Computed values

formula	symmetry	case	theory	result	measured
SbSF	Pna21	-	r2SCAN, with the LDA for the positron	bulk positron lifetime 207 ps	-
OsSbSe	P2_1/c	-	r2SCAN+rVV10	average volume per atom 20 A^3/atom	-
MgNiGa2	Cmcm	(170) facet, without spin polarization	r2SCAN+rVV10	electron work function 3.9 eV	-
RbBa2Ni5Ge5	P4/nmm	-	r2SCAN+rVV10	calculated density 5.76 g/cm³; ΔE vs. competing phases 49 meV atom⁻¹; cohesion energy 4.27 eV/atom; DOS at the Fermi level 0.56 per eV per atom	-
CaThSb2	P4/mmm	-	r²SCAN	ΔHf -1.2 eV/atom	-
germanium dioxide (GeO2)	Pm	-	r²SCAN	calculated density 5.61 g/cm³; cohesion energy 4.93 eV/atom	GeO2 (amorphous): density 3600 kg/m³; GeO2 (phase not stated): cohesive energy 5.01 eV per atom (heats of formation)
Cu3P	P63/mmc	(11-22) surface	r2SCAN+rVV10	electron work function 4.6 eV	Cu3P (P63cm): work function 5.2 eV (photoelectron yield spectroscopy)
Ta3AlC	Cmcm	(131) facet	r²SCAN	specific surface energy 2.8 J m-2	-
Ti2Sn2WMoO14	P-1	-	r2SCAN+rVV10	calculated density 6.09 g/cm³; ΔE vs. competing phases 41 meV atom⁻¹; cohesion energy 6.00 eV/atom	-
La4Pd2ThTe8	P21	(101) surface, slab: large	the study of adsorption in HSE06 (starting from r2SCAN+rVV10's structures)	ΔE_ads(CO) at the HSE06 level -0.80 eV	-
Li3Ag2AuGa6O12	C2/m	-	r²SCAN	calculated density 6.97 g/cm³; ΔE vs. competing phases 23 meV atom⁻¹; cohesion energy 4.50 eV/atom	-
K3AuO2	P4_12_12	-	r²SCAN	G 15 GPa; Young's modulus E 38 GPa	-